DFT results

1. NaCl-type AsLa: GGA-PBE bulk modulus 67 GPa; vs expt.: bulk modulus 92 GPa
2. Pt (Fm$\bar{3}$m): GGA-PBEsol (remark: doubtful) bulk modulus 288 GPa; vs expt.: bulk modulus 278 GPa
3. InN$_{7}$Sc$_{4}$Y$_{2}$ (Cm): PET-OMAD-S (machine-learned potential) bulk modulus 183 GPa
4. hcp Ir (P63/mmc): PET-OMat-S (machine-learned potential) bulk modulus 335 GPa; vs expt.: Ir (cubic, Fm-3m): bulk modulus 370.37 GPa (298 K)
5. monoclinic O$_{2}$Zr: SevenNet-l3i5 (machine-learned potential) bulk modulus 174 GPa; vs expt.: bulk modulus 159 GPa (powder, 298 K, synchrotron X-ray diffraction under hydrostatic pressure)
6. SnSi7 (P-43m): r²SCAN bulk modulus 86 GPa
7. RuAl5 (R-3c): PET-OMat-S (machine-learned potential) bulk modulus 110 GPa
8. C$_{5}$HfSi$_{4}$ (I$\bar{4}$m2): PET-MAD-S 1.6+D3(BJ) (machine-learned potential) (remark: doubtful: the cell is unstable against strain in DFT) bulk modulus 200 GPa
9. Al$_{4}$As$_{3}$Sb (Amm2), at the lattice parameters of Ga$_{4}$As$_{3}$Sb: GGA-PBEsol bulk modulus 70 GPa
10. As$_{4}$Ge$_{3}$ (P$\bar{4}$3m): GGA-PBE bulk modulus 47 GPa
11. O$_{4}$SiSn (P2): SevenNet-0+D3(BJ) (machine-learned potential) bulk modulus 24 GPa
12. FHfN (F$\bar{4}$3m): GGA-PBE bulk modulus 243 GPa
13. Cd$_{4}$MgTe$_{6}$Zn (Cm): PET-MAD-S 1.6+D3(BJ) (machine-learned potential) bulk modulus 41 GPa
14. As$_{2}$GaIn$_{2}$P (Imm2): SevenNet-0 (machine-learned potential) bulk modulus 52 GPa
15. C$_{2}$HfN$_{2}$Ti$_{5}$ (C2): MACE-MPA-0 (machine-learned potential) bulk modulus 204 GPa
16. AlCu$_{2}$O$_{4}$Sc (P$\bar{3}$m1): MACE-MPA-0 (machine-learned potential) bulk modulus 136 GPa
17. NbSi$_{6}$W$_{2}$ (Fmmm): SevenNet-0 (machine-learned potential) bulk modulus 204 GPa
18. Sc4Te2Se (R-3m): PET-MAD-S 1.6 (machine-learned potential) bulk modulus 69 GPa
19. Cd$_{4}$HgS$_{5}$ (R3m): Stillinger-Weber (force field) bulk modulus 62 GPa
20. Co$_{2}$CrSi (Fm$\bar{3}$m): PET-OMat-S (machine-learned potential) bulk modulus 217 GPa
21. CrMo$_{2}$N$_{4}$Nb (P2/m): PET-OMat-S (machine-learned potential) bulk modulus 302 GPa
22. GeS$_{4}$Se$_{4}$Sn$_{3}$ (P$\bar{3}$m1): PET-OMAD-S+D3(BJ) (machine-learned potential) bulk modulus 44 GPa
23. NW (P6$_{3}$mc): GGA-PBE bulk modulus 303 GPa; vs expt.: NW (P-6m2): bulk modulus 383 GPa
24. C$_{4}$In$_{4}$Th (I4/m): GGA-PBEsol bulk modulus 127 GPa
25. L10 CoPt (P4/mmm): MACE-MPA-0 (machine-learned potential) bulk modulus 237 GPa
26. OSn (Pmn2$_{1}$): optB88-vdW bulk modulus 16 GPa; vs expt.: OSn (P4/nmm): bulk modulus 35 GPa
27. HfO$_{4}$Sn (P$\bar{4}$2$_{1}$m): r²SCAN bulk modulus 217 GPa
28. LaSi$_{2}$Zn$_{2}$ (Imm2): PET-MAD-S 1.6 (machine-learned potential) bulk modulus 87 GPa
29. BiCeMgSb (P4/nmm): PET-OMat-S (machine-learned potential) bulk modulus 48 GPa
30. Cd$_{2}$Se$_{3}$TeZn$_{2}$ (Pmm2): GGA-PBE bulk modulus 47 GPa
31. GaTaC2 (P63mc): GGA-PBE bulk modulus 156 GPa
32. CaGaLi (P$\bar{6}$m2): PET-OMat-S (machine-learned potential) bulk modulus 26 GPa